First-principles data

Q: What does MACE-MPA-0 (machine-learned potential) give for Mn3Fe3Sn2 [P-6m2, #187] (-3% biaxial strain parallel to (0001))?
A: The volume is 14 Å³ per atom.

Task: estimate the GGA-PBEsol result for Si2CSn [Pmm2, #25] (under 2.5 GPa pressure).
Answer: volume 17 Å³ per atom

Task: estimate the r2SCAN+D3(BJ)-ATM result for antifluorite Rb2Se [Fm-3m, #225] (+0.8% biaxial strain parallel to (110)).
Answer: volume 43 Å³ per atom
Experiment gives unstrained Rb2Se (Fm-3m) a volume of 42.97 Å³/atom (diffraction).

Q: What does GGA-PBE give for Fe3NiP4 [Pm, #6]?
A: The volume is 12 Å³ per atom.

Task: estimate the PET-MAD-S 1.6 (machine-learned potential) result for Hf3Ni [P6_3/mmc, #194] (under 5 GPa pressure).
Answer: volume 18 Å³ per atom

Task: estimate the GGA-PBEsol result for CaCd2S3 [Cmmm].
Answer: volume 24 Å³ per atom

Q: What does GGA-PBE give for LaFeLu2O6 [Amm2]?
A: The volume is 13 Å³ per atom.

Q: What does PET-MAD-S 1.6 (machine-learned potential) give for NbRuO4 [Cmmm] (+0.5% biaxial strain in the (010) plane)?
A: The volume is 11 Å³ per atom.